GGA-PBE run on Li2MnF6 (lithium hexafluoromanganate(IV)) (P42/mnm, tetragonal) finished: G_VRH = 27.44 GPa, modulus of elasticity (Hill average) = 69.27 GPa, c11 = 80.89 GPa, c12 = 39.40 GPa, c13 = 24.10 GPa, c33 = 100.0 GPa
rVV10 run on ordered GaTe0.25Se0.25S0.5 (P3m1, trigonal) finished: G_VRH = 17.96 GPa, modulus of elasticity (Hill average) = 45.27 GPa, c11 = 84.56 GPa, c12 = 23.30 GPa, c13 = 13.71 GPa
MACE-MPA-0 (machine-learned potential) run on ordered Ga0.25Al0.75As0.75Sb0.25 (Pmm2, orthorhombic) finished: G_VRH = 29.96 GPa, modulus of elasticity (Hill average) = 78.18 GPa, νH = 0.305, Vickers hardness HV from an empirical formula = 4.524 GPa, polycrystalline longitudinal elastic wave velocity vl = 5.075 km/s, transverse sound velocity vt of the polycrystalline aggregate = 2.689 km/s
PET-MAD-S 1.6 (machine-learned potential) run on Ge1 Hg1 Te2 (R-3m, rhombohedral) finished: G_VRH = 15.33 GPa, modulus of elasticity (Hill average) = 41.66 GPa, c11 = 78.47 GPa, c12 = 34.85 GPa, c13 = 34.97 GPa, c33 = 75.78 GPa
PBE+D3(BJ) run on rock-salt cadmium sulfide finished: G_VRH = 38.23 GPa, modulus of elasticity (Hill average) = 99.22 GPa, energy difference ΔE with respect to the wurtzite phase = 54.31 meV atom⁻¹, νH = 0.298, polycrystalline longitudinal elastic wave velocity vl = 4.684 km/s, transverse sound velocity vt of the polycrystalline aggregate = 2.514 km/s; vs experiment: CdS (P63mc): Young's modulus = 42 GPa, Poisson's ratio = 0.38, longitudinal speed of sound = 4.25 km/s (single crystal, low temperature, resonant Brillouin scattering), transverse speed of sound = 1.8 km/s (300 K); CdS (hexagonal, P63mc): shear modulus = 15 GPa (293 K, polycrystal average from single-crystal data)
MS2 run on wurtzite cadmium selenide (P63mc, hexagonal) finished: G_VRH = 14.48 GPa, modulus of elasticity (Hill average) = 39.70 GPa, c11 = 71.78 GPa, c12 = 44.20 GPa, c13 = 37.52 GPa; vs experiment: shear modulus = 15.3 GPa, Young's modulus = 50 GPa, C11 = 74.1 GPa, C12 = 46.1 GPa (wurtzite), C13 = 39.4 GPa
GFN1-xTB (tight binding) run on Al4 As2 N1 P1 (R3m, rhombohedral) finished: G_VRH = 27.78 GPa, modulus of elasticity (Hill average) = 73.86 GPa, c11 = 117.3 GPa, c12 = 56.33 GPa, c13 = 42.91 GPa, c33 = 130.8 GPa
LDA run on Ga2 In1 P3 (P3m1, trigonal), lattice fixed to that of InGa2As3 finished: G_VRH = 40.70 GPa, modulus of elasticity (Hill average) = 94.24 GPa, c11 = 102.8 GPa, c12 = 18.80 GPa, c13 = 13.37 GPa